Calculated properties

* WHfO4 (P4/mmm, tetragonal): PET-MAD-S 1.6 (machine-learned potential) atomic volume 10.3 Å³/atom
* PbCdTi2 (Pmmm, orthorhombic), +0.75% biaxial strain in the (001) plane: WC atomic volume 19.4 Å³/atom
* In2GeSiO7 (Cm, monoclinic), -2% uniaxial strain along [010]: SevenNet-l3i5 (machine-learned potential) atomic volume 12.8 Å³/atom
* InF3 (R-3c, rhombohedral): DFT-PBE atomic volume 16.2 Å³/atom [expt.: volume = 15.19 Å³/atom (diffraction)]
* heazlewoodite (Ni3S2), -2.4% uniaxial strain along [11-20]: WC atomic volume 12.8 Å³/atom [expt.: unstrained Ni3S2 (R32): volume = 13.50 Å³/atom (diffraction)]
* Ba2ScGaO4F2 (I4/mmm): DFT-PBE atomic volume 14.2 Å³/atom
* InTe (R3m, rhombohedral): DFT (LDA) atomic volume 34.2 Å³/atom [expt.: InTe (Fm-3m): volume = 29.22 Å³/atom (diffraction)]
* TaCoLiO4 (P4322, tetragonal): PBE+U atomic volume 11.4 Å³/atom